| Crystal | Space group | Case | measured | Functional | Remark | Result |
|---|---|---|---|---|---|---|
| Au<sub>2</sub>Ba | P6/mmm, hexagonal | - | - | HSEsol | - | lowest optical phonon frequency at Γ (imaginary shown as negative) 51.69 cm-1 |
| Ag<sub>2</sub>Sb | Fm-3m, cubic | - | - | LAK | - | ΔE<sub>f</sub> 0.10 eV atom⁻¹ |
| BiSbTe<sub>3</sub> | Cm, monoclinic | - | - | r²SCAN+D3(BJ) | - | density 6.913 g/cm^3; average nearest-neighbour interatomic distance 3.035 Å; lattice parameter a 21.39 Å; unit cell dimension b 4.317 Å; c-axis lattice parameter 7.476 Å; conventional unit-cell parameter β 96.68 degrees |
| Al<sub>2</sub>CuIr | P6<sub>3</sub>mc, hexagonal | - | - | TM | - | near-Fermi-level density of states (DOS, window half-width ≈ 0.2 eV) 0.408 states/eV per atom |
| Pb<sub>3</sub>Ge<sub>5</sub> | Amm2, orthorhombic | (010)-plane biaxial strain: +0.75% | - | PET-OMat-S (machine-learned potential) | doubtful: it relaxed to a cell whose proportions differ from the given one's by over 8%; without LO-TO splitting | highest phonon wavenumber at q = 0 (without LO–TO splitting) 240 cm-1 |
| GaAgY<sub>2</sub> | P4/mmm, tetragonal | - | - | PBEsol | - | θ<sub>D</sub> from elastic constants 268.0 K |
| Al<sub>2</sub>Ga<sub>3</sub>As<sub>4</sub>Sb | Imm2, orthorhombic | - | - | HSE06 | - | effective mass of electrons 0.10 m₀ |
| Mg<sub>3</sub>BeTe<sub>4</sub> | Cm, monoclinic | - | - | r²SCAN | doubtful: two programs disagree under PBEsol | cell volume per atom 30.8 Å³/atom |
| ytterbium oxyselenide | P-3m1, trigonal | - | c = 6.675 Å (single crystal, 100 K, single-crystal X-ray diffraction) | PBEsol | doubtful | c-axis lattice parameter 6.865 Å |
| Mo<sub>4</sub>GeSn<sub>3</sub> | P-43m, cubic | - | - | r²SCAN | - | calculated electronic band gap 0.00 eV |
| La<sub>2</sub>Pd<sub>2</sub>PBiO<sub>2</sub> | P4mm, tetragonal | - | - | HSE06 | - | calculated electronic band gap 0.00 eV |
| Ba<sub>2</sub>HFCl<sub>2</sub> | P-4m2, tetragonal | - | - | HSE06 | - | calculated electronic band gap 5.08 eV |